Calculated properties

LDA predicts that NaInO2 in #166 ((0001) biaxial strain, ε = +1.2%) has a computed direct band gap of 2.138 eV. In the lab, NaInO2 (R-3m) shows an optical gap of 3.85 eV (from a Tauc plot, at an unstated temperature, by diffuse reflectance, on a powder).
PBEsol gives ScY2GaN4 in R-3m an electron effective mass of 0.30 m_e.
PET-OMAD-S (machine-learned potential) gives B4 ZnO (12 GPa) a B0 of 195 GPa. Experimentally, ZnO (wurtzite, P63mc) at ambient pressure has a bulk modulus of 142.4 GPa.
PBEsol predicts that SnP3 in #166 has a mean density of states in a window of roughly ±0.2 eV centred on EF of 0.236 states/eV per atom.
r2SCAN gives PtCuAl3 in #156 a mean density of states in a window of roughly ±0.2 eV centred on EF of 0.186 states/eV per atom, an arithmetic mean of the Voigt and Reuss shear moduli of 80.27 GPa, an isotropic Young's modulus in the Voigt–Reuss–Hill (VRH) scheme of 201.6 GPa, a C11 of 229.6 GPa, a C12 of 90.07 GPa and a C13 of 71.97 GPa.
r2SCAN predicts that AlBP2 in #156 (uniaxial [1-100] strain of -1.5%) has a computed energy gap of 0.51 eV.
MACE-MPA-0 (machine-learned potential) gives NbWMoNi in #216 a ΔHf of 0.09 eV/atom.
PET-OMAD-S (machine-learned potential) gives delafossite CuScO2 in R-3m an arithmetic mean of the Voigt and Reuss shear moduli of 31.97 GPa, an isotropic Young's modulus in the Voigt–Reuss–Hill (VRH) scheme of 89.24 GPa, a C11 of 202.5 GPa, a C12 of 77.65 GPa, a C13 of 102.8 GPa and a C33 of 378.9 GPa.
PBEsol predicts that MgZn2O3 in #119 (uniaxial [001] strain of +4.5%) has a harmonic mean of the directional hole effective masses of 0.667 m_e, an arithmetic mean of the Voigt and Reuss shear moduli of 40.15 GPa, an isotropic Young's modulus in the Voigt–Reuss–Hill (VRH) scheme of 109.4 GPa, a C11 of 210.9 GPa and a C12 of 64.46 GPa.
PET-OMAD-S (machine-learned potential) gives B2 AlIr in Pm-3m (remark: without LO-TO splitting) a maximum zone-center phonon frequency (no LO-TO splitting) of 286 cm^-1.
r2SCAN predicts that Hf2TaNbC4 in P4/mmm has a volume per atom of 11.8 Å³ per atom.
PW91 gives SrB2 in #191 a mean density of states in a window of roughly ±0.2 eV centred on EF of 0.491 states/eV per atom and a ⟨vF⟩ of 3.929 10⁵ m/s.
LDA gives YAlN2 in #156 ((0001) plane strained biaxially by +3%, remaining dimensions unchanged) (remark: doubtful) a harmonic mean of the directional hole effective masses of 2.325 m_e.
PBEsol+D3(BJ) gives HgTe in F-43m (at 2 GPa) a volume per atom of 32.0 Å³ per atom. In the lab, HgTe (F-43m) at ambient pressure shows a volume of 33.85 Å³/atom (diffraction).
GW (G₀W₀@PBEsol) predicts that Na3As-type Li3P has a computed direct band gap of 2.943 eV.
r2SCAN gives ZrSiC2 in #156 (remark: doubtful) an electron effective mass of 0.26 m_e.
PBEsol predicts that BaSn2Sb2 in #164 has a softest optical mode frequency at q = 0 (negative if unstable) of 36.67 cm^-1.
PBEsol gives hcp Lu an electrical resistivity at 300 K of 38.3 micro-ohm cm. Measurements on it find a resistivity of 58.2 μΩ cm (polycrystal, 295 K, handbook value).
PET-OMAD-S (machine-learned potential) gives A-type Y2O3 a C44 of 79.57 GPa, a Poisson's ratio νH in the Hill approximation of 0.352, a longitudinal wave speed cL in a polycrystal of 6.117 km s⁻¹, a polycrystalline shear wave velocity of 2.924 km s⁻¹ and a Debye temperature (elastic) of 413.9 K. In experiments on Y2O3 (Ia-3), the longitudinal speed of sound is 6.931 km/s (polycrystal, 99.7% dense, ultrasonic) and the transverse speed of sound is 3.712 km/s (polycrystal, 99.7% dense, ultrasonic). In experiments on Y2O3 (bixbyite, Ia-3), the Debye temperature is 460 K. In experiments on Y2O3 (cubic, Ia-3), the Poisson's ratio is 0.3 (293 to 1273 K).
PBEsol gives TaWCo6 in P-6m2 (remark: without LO-TO splitting) a maximum zone-center phonon frequency (no LO-TO splitting) of 313 cm^-1.
r2SCAN predicts that tetragonal SrC2 (uniaxial [110] strain of -1%) has a computed energy gap of 1.97 eV.
PBEsol predicts that C11b TaNi2 has a volume per atom of 12.8 Å³ per atom. Measurements on TaNi2 (I4/mmm) find a volume of 13.23 Å³/atom (diffraction).
r2SCAN gives ε-TiH2 (+3.38% [001]/[110] shear strain) a mean density of states in a window of roughly ±0.2 eV centred on EF of 0.310 states/eV per atom, a ⟨vF⟩ of 2.787 10⁵ m/s, an unscreened plasma energy averaged over polarisation directions of 3.279 eV, a direction-averaged ρλ of 15.92 10⁻¹⁶ Ω m², a strain energy of 0.479 meV/atom and a stress in shear of 0.712 GPa.
LAK predicts that NaYO2 in #166 has a volume per atom of 13.9 Å³ per atom. In experiments on NaYO2 (C2/c), the volume is 13.62 Å³/atom (diffraction).